We ran hybrid DFT (HSE06) on Ga₂B₄As₃Sb₃ (space group P3m1, #156) and found that its computed bandgap energy is 0.91 eV.
We ran rev-vdW-DF2 on Hf₄SnPbAs₆ (space group I4̄2m, #121) and found that its computed bandgap energy is 0.00 eV.
When Ti₂PtNiSi₂ (space group Pmn2₁, #31) is calculated with DFT (PBEsol) (remark: without LO-TO splitting), the top zone-centre optical mode is 448 cm^-1.
When WMoPtAl (space group F4̄3m, #216) is calculated with HISS, the atomic volume is 15.0 Å³ per atom.
We ran BLYP on Hf2SbS (space group R3m) (remark: doubtful: it includes the strain energy of another functional's geometry) and found that its E_form is -0.69 eV per atom.
When MoAs (space group P-6m2) is calculated with rev-vdW-DF2, the computed bandgap energy is 0.00 eV.
When CaPd₂Sn (space group R3̄m, #166) (+4.5% strain along [11̄00], no Poisson relaxation) is calculated with MVS, the DOS within ~0.2 eV of EF is 0.492 states/eV per atom and the average electron speed at the Fermi level is 7.267 10⁵ m/s.
We ran DFT (r2SCAN) on corundum-type Ti₂O₃ and found that its crystal density is 4.628 g/cm3, its nearest-neighbor distance averaged over all atoms is 2.013 Å, its cell parameter a is 5.095 Å, its c-axis lattice parameter is 13.77 Å and its average nearest-neighbor distance around Ti (CN = 6) is 2.037 Å. In the lab, it shows a density of 4.49 g/cm³ (corundum) and a = 5.126, c = 13.878 Å (diffraction).
When Nb2MoRu9 (space group P-3m1) is calculated with SevenNet-0 (machine-learned potential), the E_form is -0.11 eV per atom.
When Be₂CdZnTe₄ (space group P3m1, #156) is calculated with HISS+SOC, the lowest zone-center optical phonon frequency (negative if imaginary) is 32.21 cm^-1.
When Mg2ZnI6 (space group C2/m) is calculated with DFT-LDA, the atomic volume is 31.6 Å³ per atom.
When TiZr₂Ru (space group I4/mmm, #139) is calculated with DFT (PBEsol), the atomic volume is 18.0 Å³ per atom.
We ran hybrid DFT (HSE06) on KGaSnSeS₃ (space group P1, #1) and found that its crystal density is 3.224 g/cm3, its nearest-neighbor distance averaged over all atoms is 2.441 Å, its cell parameter a is 6.483 Å, its cell parameter along the b axis is 6.539 Å, its c-axis lattice parameter is 6.604 Å and its average Sn-site bond length (4 nearest neighbors) is 2.446 Å.
We ran DFT (r2SCAN) on HgZnSe₂ (space group Pmc2₁, #26) (with the lattice vectors of HgCdSe₂) and found that its nearest-neighbor distance averaged over all atoms is 2.605 Å and its average Zn-site bond length (4 nearest neighbors) is 2.569 Å.
When Ta₃Si₂ (space group P4/mbm, #127) is calculated with DFT (r2SCAN), the crystal density is 12.74 g/cm3, the nearest-neighbor distance averaged over all atoms is 2.528 Å, the cell parameter a is 6.680 Å, the c-axis lattice parameter is 3.501 Å and the average nearest-neighbor distance around Ta (CN = 4) is 2.627 Å.
When Sr₄ZnMg (space group P4/mmm, #123) is calculated with MACE-MPA-0 (machine-learned potential), the lowest zone-center optical phonon frequency (negative if imaginary) is 41.22 cm^-1.
We ran DFT (PBEsol) on MgHfZn6 (space group P4/mmm) and found that its atomic volume is 15.6 Å³ per atom.
When NbIrCuAl (space group F4̄3m, #216) is calculated with RPA@PBEsol (remark: doubtful: it includes the strain energy of another functional's geometry), the E_form is -0.51 eV per atom.
When HfRhPdSn (space group F4̄3m, #216) is calculated with HISS, the atomic volume is 17.0 Å³ per atom.
When KNa2Au3SbP (space group R3m) (-0.8% biaxial strain in the (0001) plane) is calculated with r²SCAN+rVV10, the ΔE vs. the undeformed cell is 0.620 meV atom⁻¹ and the average in-plane normal stress (+ tensile, − compressive) is -0.523 GPa.
We ran rVV10 on CO₂ (space group R3̄m, #166) (remark: doubtful: two programs disagree under rVV10) and found that its atomic volume is 14.1 Å³ per atom. Experimentally, CO2 (Pa-3) has a volume of 14.82 Å³/atom (150 K, diffraction).
When hR24-WB₃ (space group R3̄m, #166) is calculated with HISS+SOC, the atomic volume is 9.0 Å³ per atom.
When GdOF (space group P4/nmm, #129) is calculated with r²SCAN+SOC, the magnetization M is 2.33 μB/atom.
We ran DFT (r2SCAN) on LaNiGe (space group I4₁md, #109) (with the lattice vectors of LaIrGe) and found that its room-temperature resistivity is 148.9 uOhm cm.
We ran SevenNet-0 (machine-learned potential) on Zn₄As₂IBr (space group I4̄, #82) and found that its E_form is -0.39 eV per atom.
When AgAlTe₂ (space group Pmn2₁, #31) (biaxial ε∥ = +0.8%, (100) plane) is calculated with rev-vdW-DF2, the computed bandgap energy is 0.00 eV. In experiments on unstrained AgAlTe2 (chalcopyrite, I-42d), the band gap is 2.2 eV.
When TaVPt6 (space group Cmmm) (+2.4% biaxial strain in the (001) plane) is calculated with DFT (r2SCAN) (remark: without LO-TO splitting), the top zone-centre optical mode is 191 cm^-1.
When CaGe₂Te₃ (space group Immm, #71) is calculated with DFT (PBEsol), the E_form is -0.56 eV per atom.
We ran HLE16 on Co₄P₄Se₃S (space group R3, #146) (remark: doubtful) and found that its relative permittivity εr (electronic contribution, averaged over directions) is 27.84 and its isotropically averaged refractive index n(λ → ∞) is 5.276.
When NaO (space group P-62m) is calculated with rSCAN, the atomic volume is 12.0 Å³ per atom. Experiment gives it a volume of 12.40 Å³/atom (diffraction).
When ScAg5Si (space group P4/mmm) (on the lattice of ScPt5Si) is calculated with DFT (PBEsol), the room-temperature resistivity is 11.9 uOhm cm.
We ran hybrid DFT (HSE06) on V5Ni (space group Cmmm) (on the lattice of V5Pt) and found that its DOS within ~0.2 eV of EF is 0.722 states/eV per atom.